First-principles data

GFN1-xTB (tight binding) gives NbW3S8 (Pmm2) (+1% biaxial strain in the (010) plane) a V/N of 17.2 Å³ per atom.
PBE gives W3N8 (Cmmm) (-1% biaxial strain in the (100) plane) a V/N of 12.1 Å³ per atom.
optB88-vdW gives Ga2NP (P-6m2) a V/N of 20.8 Å³ per atom.
SevenNet-0 (machine-learned potential) gives MoV3O8 (Cm) a V/N of 12.6 Å³ per atom.
optB88-vdW gives AlBNSb (P-6m2) a V/N of 20.6 Å³ per atom.
PET-OMat-S+D3(BJ) (machine-learned potential) predicts that Na2SnWO6 (R-3) has a V/N of 12.0 Å³ per atom.
PET-OMAD-S (machine-learned potential) predicts that GaAlO3 (R-3) (at 12 GPa) has a V/N of 8.7 Å³ per atom.
MACE-MPA-0+D3(BJ) (machine-learned potential) predicts that ordered TiNCl0.5Br0.5 (Pmm2) (-1.5% biaxial strain in the (001) plane) has a V/N of 17.0 Å³ per atom.
SevenNet-l3i5 (machine-learned potential) gives Cs3Sb2I9 (P-3m1) (+0.8% biaxial strain in the (0001) plane) a V/N of 51.0 Å³ per atom. In experiments on unstrained Cs3Sb2I9 (P-3m1), the volume is 45.73 Å³/atom (diffraction).
SevenNet-l3i5 (machine-learned potential) predicts that Zn3TeO6 (R3) (-3.6% biaxial strain in the (0001) plane) has a V/N of 10.8 Å³ per atom. Experiment gives unstrained Zn3TeO6 (C2/c) a volume of 11.32 Å³/atom (293 K, diffraction).
LDA gives SnHf3O8 (P3m1) a V/N of 29.0 Å³ per atom.
PBE gives chalcopyrite CuInSe2 (I-42d) (+2.25% uniaxial strain along [110]) a V/N of 25.7 Å³ per atom. Experimentally, unstrained CuInSe2 (I-42d) has a volume of 24.29 Å³/atom (diffraction).
PBE gives ordered Sn0.5Ge0.5O2 (Cmmm) (+0.75% uniaxial strain along [010]) a V/N of 11.2 Å³ per atom.
PET-OMAD-S (machine-learned potential) predicts that HfSc3N4 (Pm-3m) has a V/N of 11.1 Å³ per atom.
PBE+D3(BJ) gives W3TaS4Se4 (P3m1) a V/N of 18.9 Å³ per atom.
PBEsol gives Hf2ZrSiS8 (Pmm2) (at 4.5 GPa) a V/N of 19.5 Å³ per atom.